Calculated properties

PbZrBr$_6$ (space group #149), nanosheet, 3-layer
functional: SevenNet-0+D3(BJ) (machine-learned potential)
cleavage energy: 0.18 J/m2

NaMnP(100) slab (space group #129), thickness t = 3.8 Å
functional: DFT (PBE)
work function: 2.89 eV

WSSe (space group #187), Cr incorporated on the W sublattice (CrW) (next to 6 Se), sublattice concentration 1/12
functional: PET-OMat-S+D3(BJ) (machine-learned potential)
substitution energy: 0.15 eV

MgSiO$_3$(100) slab (space group #12), thickness t = 12.6 Å
functional: DFT (PBE)
ionization energy: 7.70 eV

zincblende Sn$_{0.5}$Ge$_{0.5}$(110) slab, slab thickness 11.0 Å, H-passivated
functional: DFT (r2SCAN)
electron affinity: 4.01 eV

Ta$_2$Nb$_4$AsP$_5$ (space group #8), neutral Nb-on-Ta antisite (NbTa) (site 2 of 2), supercell size: 36 atoms, reference: pure elements
functional: DFT (PBEsol)
remark: doubtful: it includes the strain energy of another functional's geometry
defect formation energy: -0.17 eV

Pb$_2$SnS$_2$Te (space group #156), Bi incorporated on the S sublattice (BiS) (next to 6 Pb), sublattice concentration 1/8
functional: RPBE
remark: doubtful: it includes the strain energy of another functional's geometry
substitution energy: 1.92 eV

ordered W$_{0.75}$Mo$_{0.25}$S$_2$ (space group #44), neutral S vacancy (VS) (site 4 of 4), supercell of 24 atoms
functional: GFN1-xTB (tight binding)
calculated widest gap near the Fermi level: 0.529 eV
calculated gap between filled and empty levels: 0.529 eV
measured: W0.75Mo0.25S2 (alloy, P63/mmc): optical gap = 1.9 eV (1 layer, reflectance contrast at room temperature)

CaHfSi2 (space group Amm2)
functional: MACE-MPA-0 (machine-learned potential)
energy of formation: -0.48 eV/atom

OsSb$_2$(100) slab (space group #58), thickness t = 11.9 Å
functional: MS2
remark: doubtful: it includes the strain energy of another functional's geometry
surface energy: 2.20 J/m2

SrCdF$_4$(11-20) slab (space group #166), thickness t = 4.0 Å
functional: DFT (PBEsol)
mean distance to the nearest neighbour: 2.265 Å
distance between the film's outermost nuclei: 2.310 Å
shortest distance between two atoms: 2.245 Å

Sc$_6$In$_2$CN (space group #225)
functional: DFT-LDA
remark: doubtful: it includes the strain energy of another functional's geometry
energy of mixing from Sc3InN and Sc3InC in the Pm-3m structure: -8.675 meV/atom

orthorhombic LiGaS$_2$(100) slab, thickness t = 16.4 Å
functional: DFT (r2SCAN)
remark: doubtful: it includes the strain energy of another functional's geometry
surface energy: 0.58 J/m2

PdBr2 (space group R-3m), sheet, 2 layers
functional: DFT-LDA
cleavage energy: 0.34 J/m2

Hf$_3$C$_2$N, film, in (001) orientation,, about 14 Å thick, with phosphorus in place of the outermost carbon
functional: DFT (PBEsol)
work function: 4.56 eV

ordered Cs$_{0.5}$Rb$_{0.5}$LuSe$_2$(010) slab (space group #12), thickness t = 4.2 Å
functional: PET-OMat-S (machine-learned potential)
surface energy: 0.26 J/m2

InAlO$_3$ (space group #155), N incorporated on the O sublattice (NO) (next to 2 Al and 2 In), with 4.17% nitrogen
functional: DFT (PBEsol)
lattice constant a: 5.197 Å
lattice constant c: 13.62 Å
mean distance from the doped site to its 4 nearest neighbours: 2.050 Å
change in volume per atom: 0.463 %

KCO$_2$(010) slab (space group #55), thickness t = 5.5 Å
functional: DFT (PBE)
surface energy: 1.35 J/m2

Ag$_6$InSn (space group #123), neutral Ag vacancy (VAg) (next to 8 Ag and 4 Sn), supercell of 32 atoms
functional: DFT (PBEsol)
mean outward shift of the defect site's first shell of neighbours: -0.035 Å
largest shift of a host atom: 0.061 Å

ordered Sn$_{0.75}$Si$_{0.25}$(110) slab (space group #122), thickness t = 11.2 Å
functional: DFT (PBEsol)
work function: 4.25 eV

ordered K$_{1.5}$Na$_{0.5}$BaSnO$_4$ (space group #1)
functional: DFT (PBEsol)
energy of formation: -1.84 eV/atom

Ga$_2$NAs(11-20) slab (space group #156), thickness t = 7.1 Å
functional: optB86b-vdW
ionization energy: 5.09 eV

B$_2$NP (space group #8), S incorporated on the N sublattice (SN) (site 2 of 3), sublattice concentration 1/6
functional: DFT (PBE)
lattice constant a: 15.26 Å
lattice constant b: 2.979 Å
lattice constant c: 5.140 Å
mean distance from the doped site to its 4 nearest neighbours: 1.944 Å
change in volume per atom: 5.324 %

ZrCuSiAs(100) slab (space group #129), thickness t = 9.1 Å
functional: DFT (r2SCAN)
remark: doubtful: it includes the strain energy of another functional's geometry
surface energy: 1.75 J/m2

WTiSi$_2$(100) slab (space group #44), thickness t = 4.6 Å
functional: DFT (PBEsol)
density of states within about 0.2 eV of the Fermi level: 0.653 states/eV per atom

CSi$_3$ (space group #156)
functional: vdW-DF2
calculated band gap: 0.00 eV

ordered Mo$_{0.5}$W$_{0.5}$Se$_2$ (space group #164), As incorporated on the Se sublattice (AsSe) (site 2 of 4), sublattice concentration 1/24
functional: PBE+D3(BJ)
remark: doubtful
net spin moment of the cell: 0.071 μB
largest spin moment on one atom: 0.013 μB

ordered BiSbSe$_{0.5}$Te$_{2.5}$ (space group #6), nanosheet, 3-layer
functional: hybrid DFT (HSE06)
remark: doubtful
ionization energy: 5.07 eV

ordered Hf$_{0.25}$Zr$_{0.75}$(11-20) slab (space group #187), thickness t = 4.8 Å
functional: SevenNet-0 (machine-learned potential)
surface energy: 1.50 J/m2

graphite (C) (space group P63/mmc)
functional: B3LYP
calculated gap between filled and empty levels: 0.000 eV

InAlNSb(11-20) slab (space group #156), thickness t = 5.8 Å
functional: PET-OMat-S (machine-learned potential)
surface energy: 0.32 J/m2

Mg4ZnO5 (space group C2/m)
functional: DFT (PBE)
mean electron mass: 0.33 m_e